- Al3AgY2 (space group R-3m): r2SCAN, from the Fermi surface ⟨ħω_p⟩ 4.57 eV
- NiSr2 (001) (space group C2/m): r2SCAN meta-GGA work function 2.47 eV
- ZnCdTe2 (space group P-4m2): r2SCAN+rVV10 bulk modulus B 47 GPa
- AsPO5 (space group P212121): HSE06, with r2SCAN's spin-orbit correction calculated photodiode band gap 4.50 eV
- Ho2SBr2 (space group R-3m): r2SCAN meta-GGA reflectance difference between polarizations at 633 nm 35 points
- Sr3BO3As (space group P6_3/mmc), temperature: 900, bands: hse06, carriers: holes, doping: 19: AMSET without the carriers' screening of phonons (r2SCAN's bands fitted to HSE06's, without spin-orbit coupling) μ_h (AMSET, 900 K) 1 cm²/Vs, hole drift mobility along the second-best axis at T = 900 K from AMSET 0.0 cm²/Vs, fraction of hole scattering due to polar phonons in the pure crystal at 900 K 94 %, polar optical phonon scattering rate of holes in the pure crystal at 900 K 1001.7 per ps, AMSET carrier mobility at a p-type doping level of 10¹⁹ cm⁻³ and T = 900 K 1 cm²/Vs, electrical conductivity σ computed with AMSET for 10¹⁹ cm⁻³ hole doping at 900 K 2 S/cm
- IrFe2 (102) (space group I4/mmm): r2SCAN meta-GGA surface energy 2.62 J/m2
- InSbSe (space group Pm): r2SCAN+rVV10 with the gap of HSE06, with independent particles Im(ñ) of the film at 193 nm 2.21, refractive index n of the film at 193 nm 1.55
- TaZn2N3 (space group Cmc2_1): r2SCAN meta-GGA largest principal value of the r2SCAN BTE lattice thermal conductivity tensor at 300 K 25.06 W/m-K
- Bi3Ba6O (space group Cmc2_1), wavelength: 633, thickness: 10: PBEsol, from the optical spectrum intraband plasma frequency 1.17 eV
- MnNaRb2F6 (space group I4/mmm): r2SCAN+U (remark: the magnetic order is undecided) total magnetic moment per atom 0.40 μB per atom
- distorted infinite-layer FeCaO2: r2SCAN, with HSE06's ε∞ static dielectric constant ε_0 14.7
- wurtzite zinc monoselenide: HSE06 hybrid DFT volume per atom 23.2 Å^3/atom; vs expt.: volume 22.39 Å³/atom (diffraction)
- SnInTe (space group R-3m): Boltzmann equation in r2SCAN+rVV10 off-diagonal fraction κ_OD/κ_L at 300 K (BTE, r2SCAN) 0.78 %, r2SCAN+rVV10 anisotropy ratio (max/min) of the lattice thermal conductivity at 300 K 4.8, κ_lat along the lowest-conductivity axis (T = 300 K, r2SCAN+rVV10) 1.27 W/m-K, mean relative phonon linewidth at 300 K (dispersion-corrected r2SCAN) 1.3 %, mean κ_lat at T = 300 K obtained by solving the phonon Boltzmann equation with r2SCAN force constants 4.48 W/m-K
- rock-salt barium polonide (100): r2SCAN meta-GGA IP 4.38 eV
- IrV7 (space group Im-3m): r2SCAN meta-GGA volume per atom 13.2 Å^3/atom